Task: estimate the LAK result for WVN2 in P6_3/mmc (+3.6% uniaxial strain along [11-20], other dimensions held).
Answer: near-Fermi-level density of states (DOS, window half-width ≈ 0.2 eV) 0.277 states/eV per atom

Q: What does r2SCAN give for BaCaSn2O6 in P4/mmm?
A: The electron effective mass m* is 0.22 m0.

Task: estimate the PBEsol result for rock-salt lanthanum nitride in Fm-3m.
Answer: polycrystalline P-wave velocity 5.619 km/s, polycrystalline transverse sound velocity 3.140 km/s and Debye temperature from elastic constants 396.5 K
In the lab, LaN (Fm-3m) shows a Debye temperature of 300 K (B1, calorimetric, computed per mole of metal atoms only, low-temperature specific heat).

Q: What does PBE give for double perovskite strontium copper tungstate (remark: doubtful)?
A: The magnetic moment is 0.09 μ_B/atom.

Q: What does r2SCAN give for Ge3Si5 in Cmm2 (+1.6% uniaxial strain along [010])?
A: The ΔE vs. the undeformed cell is 2.593 meV atom⁻¹ and the applied uniaxial stress (σ > 0 for tension) is 2.587 GPa.

Task: estimate the WC result for 4H-zinc(II) selenide.
Answer: calculated band-gap energy 1.01 eV
Measurements on ZnSe (phase not stated) find a band gap of 2.82 eV (direct, low temperature).

Q: What does r2SCAN give for lanarkite-type dilead molybdate?
A: The lattice constant a is 14.26 Å, the b lattice parameter is 5.818 Å, the c-axis lattice parameter is 7.358 Å, the ρ is 7.006 g/cm^3, the average nearest-neighbor distance ⟨dNN⟩ is 1.972 Å and the β (conventional cell) is 113.5 deg.
In experiments on it, a = 14.217, b = 5.787, c = 7.329 Å (powder X-ray diffraction, on the paper's own axes) and the density is 7.1 g/cm³ (single crystal).

Q: What does PET-OMat-S (machine-learned potential) give for Cu2Ga3Al3 in P-4m2?
A: The V/N is 15.5 Å³/atom.

Task: estimate the PBEsol result for NbTi3Si4 in Pmmm.
Answer: E_f -0.57 eV per atom

Q: What does PBE+D3 give for LiInPCl in R3m (at 2 GPa)?
A: The V/N is 21.3 Å³/atom.

Task: estimate the PBE result for Ge5Si9 in C2 (-0.8% biaxial strain in the (001) plane).
Answer: lattice constant a 12.36 Å, b lattice parameter 5.527 Å, c-axis lattice parameter 8.852 Å, ρ 3.417 g/cm^3, average nearest-neighbor distance ⟨dNN⟩ 2.386 Å and shortest Si–neighbor distance in the first coordination shell 2.364 Å

Q: What does PBEsol+D3 give for CuS in P42/mmc?
A: The E_f is -0.18 eV per atom.
Experiment gives CuS (P63/mmc) a formation enthalpy of -53.1 kJ/mol, or -0.275 eV/atom (298 K).